cubic CoCuAl (110) in No. 216, slab thickness = 3.9 Å by LDA -> electronic density of states near the Fermi level (within about 0.2 eV) 0.984 states/eV per atom, spin polarisation near the Fermi level -46.39 %, largest on-site spin moment 0.585 Bohr magnetons
W3PdGe2Si3 in Fmm2 by rev-vdW-DF2 -> electronic density of states near the Fermi level (within about 0.4 eV) 0.544 states/eV per atom
tetragonal PtPd2 (001) in No. 139, slab thickness = 11.9 Å by WC -> electronic density of states near the Fermi level (within about 0.2 eV) 2.105 states/eV per atom
orthorhombic SnSSe (110) in No. 74, slab thickness = 8.0 Å by PBE+D3(BJ) -> VBM depth below vacuum 5.8 eV
germanium-III (001), 7.2 Å thick hydrogen-passivated film by r2SCAN -> VBM depth below vacuum 5.4 eV
rhombohedral yttrium sesquioxide (Y2O3) in No. 167, (0001) surface, slab thickness = 10.1 Å by PBE -> electron affinity χ 1.3 eV [observed: Y2O3 (Ia-3): electron affinity = 1.84 eV]
orthorhombic Nb3CN2 (010) in No. 71, slab thickness = 8.8 Å by PBEsol -> vacuum work function 3.4 eV
orthorhombic Fe6Co5Ni (010) in No. 65, slab thickness = 5.9 Å by PBEsol -> vacuum work function 5.0 eV
orthorhombic Cd2Zn3Se4Te (100) in No. 44, slab thickness = 6.3 Å by PET-MAD-S 1.6 (machine-learned potential) -> surface energy γ 0.4 J m-2
hexagonal WMoS2Se2 in No. 187, Bi_{S} defect, 1/8 substitution by LDA -> calculated max. energy gap near EF 0.666 eV, calculated electronic gap between occupied and empty levels 0.000 eV [observed: WMoS2Se2 (alloy, P63/mmc): optical gap = 1.74 eV (nanostructure, UV-Vis absorbance)]
face-centered cubic elemental ruthenium by PBEsol -> electronic density of states near the Fermi level (within about 0.2 eV) 1.090 states/eV per atom, Fermi velocity averaged over the Fermi surface 6.763 10⁵ m/s
cubic Cs2YAgF6 (110) in No. 225, slab thickness = 10.0 Å by r2SCAN+D3(BJ) -> electron affinity χ 2.9 eV
monoclinic HfTiSi2 in No. 11 by PET-MAD-S 1.6 (machine-learned potential) -> formation energy -0.8 eV per atom
orthorhombic TiMoSi4 (110) in No. 22, slab thickness = 6.1 Å by PET-OMat-S (machine-learned potential) -> surface energy γ 2.3 J m-2
trigonal Hf2ZrS3Se3 in No. 156, Nb_{Hf} defect (site 2 of 2), with 12.5% niobium by r2SCAN+D3(BJ) -> a-axis length 3.683 Å, c lattice constant 18.06 Å, mean dopant–neighbour distance over the 6 closest atoms 2.572 Å, lattice volume change on a per-atom basis -0.867 %
RuCuAl in F-43m, Ga substituting for Al, 1 in 8 by r2SCAN -> calculated electronic gap between occupied and empty levels 0.000 eV